- tetragonal Pt8Ti (space group No. 139), -2% uniaxial strain parallel to [110]: DFT-r2SCAN lattice constant a 8.305 Å, lattice parameter c 3.951 Å, ρ_calc 19.61 g/cm3, mean nearest-neighbor separation 2.714 Å, minimum first-shell distance around Pt 2.695 Å, first-shell Pt bond distance (max.) 2.872 Å [expt.: unstrained Pt8Ti (I4/mmm): a = 8.312, c = 3.897 Å (diffraction)]
- tetragonal Ag2Mg3P2Se (space group No. 123): SCAN average DOS within approximately ±0.2 eV of the Fermi level 0.373 states/eV per atom
- monoclinic Co2VTa (space group No. 11), at p = 12 GPa: DFT-r2SCAN V/N 12.2 Å^3/atom
- triclinic C14H12O8S4 (space group No. 2), at p = 4.5 GPa: r2SCAN+D4 electron effective mass 4.11 m_0
- orthorhombic carbon dioxide (space group No. 60), at p = 4 GPa: DD-r2SCANH theoretical lowest direct bandgap 11.65 eV
- Li2SrAsP (space group I4mm): PET-MAD-S 1.6 (machine-learned potential) bulk modulus 46 GPa
- cubic Zn3CoLa (space group No. 221): SevenNet-l3i5 (machine-learned potential) (remark: without LO-TO splitting) top zone-centre optical mode 368 cm-1
- monoclinic pentavanadium octasulfide (space group No. 12), (100) in-plane biaxial strain of +1.5%: DFT-PBEsol theoretical band gap 0.00 eV
- rhombohedral Al4In3P4As3 (space group No. 160), at p = 3 GPa: DFT-PBEsol electron effective mass 0.35 m_0
- monoclinic CuZn3Hg2Mg2S8 (space group No. 6): optPBE-vdW R at 589 nm 18.00 %, n(589 nm) 2.440, optical constant k at λ = 589 nm 0.264, n(193 nm) 2.578, optical constant k at λ = 193 nm 1.667
- orthorhombic In3PtLaMg (space group No. 51), (001) in-plane biaxial strain of -1.5%: rMS-RPBEl average DOS within approximately ±0.4 eV of the Fermi level 0.349 states/eV per atom
- AlBiS (space group Pnma): DFT-PBEsol V/N 25.6 Å^3/atom
- hexagonal Au3PdNi8 (space group No. 187): EAM (force field) bulk modulus 137 GPa
- Ni2GeSi (space group P4/nmm), -1.5% biaxial strain in the (001) plane: DFT-PBEsol average in-plane normal stress (+ tensile, − compressive) -4.588 GPa
- trigonal SnTiS2Te2 (space group No. 164): DFT-PBEsol (remark: doubtful) average DOS within approximately ±0.2 eV of the Fermi level 0.677 states/eV per atom
- orthorhombic ordered Ta0.6Nb0.4C (space group No. 71), (010) in-plane biaxial strain of +0.75%: DFT-r2SCAN V/N 11.3 Å^3/atom